Calculated properties

At the GGA-PBEsol level, orthorhombic dicadmium stannate(010) (10.0 Å thick film) shows a calculated smallest direct gap of 0.681 eV.
In experiments on bulk HfO2 (monoclinic, P21/c), the smallest direct gap is 5.61 eV (powder, 300 K, diffuse reflectance). According to HSE06@PBE, ferroelectric orthorhombic hafnium(IV) oxide(010) (10.0 Å thick film) has a calculated smallest direct gap of 5.424 eV.
According to optB88-vdW, the (100) surface of MgZnF4 [Cmmm] (12.9 Å film) has a calculated smallest direct gap of 4.814 eV.
When bulk SnS2 (CdI2 type, P-3m1) is measured, the smallest direct gap is 2.88 eV (single crystal, forbidden direct transitions, optical absorption). At the r2SCAN+D3(BJ)-ATM level, a two-dimensional crystal of berndtite (stannic sulfide) [P-3m1, No. 164] (2 ML) shows a calculated smallest direct gap of 2.149 eV.
At the HSE06@PBE level, bismuth oxyselenide [I4/mmm, No. 139] shows a calculated smallest direct gap of 2.236 eV.
At the HSE06@PBE level, LiSbSe2 [Cm] (remark: doubtful: the step to a band edge, which was taken from another method's bands, may not hold here) shows a calculated smallest direct gap of 0.373 eV.
According to GGA-PBEsol, PbGeSSe(100) [Pmn2_1, No. 31] (4.1 Å thick film) has a calculated smallest direct gap of 1.363 eV.
When bulk KI (Fm-3m) is measured, the band gap is 6.34 eV. According to SCAN, rock-salt potassium iodide(001) (14.0 Å thick film) has a calculated smallest direct gap of 4.699 eV.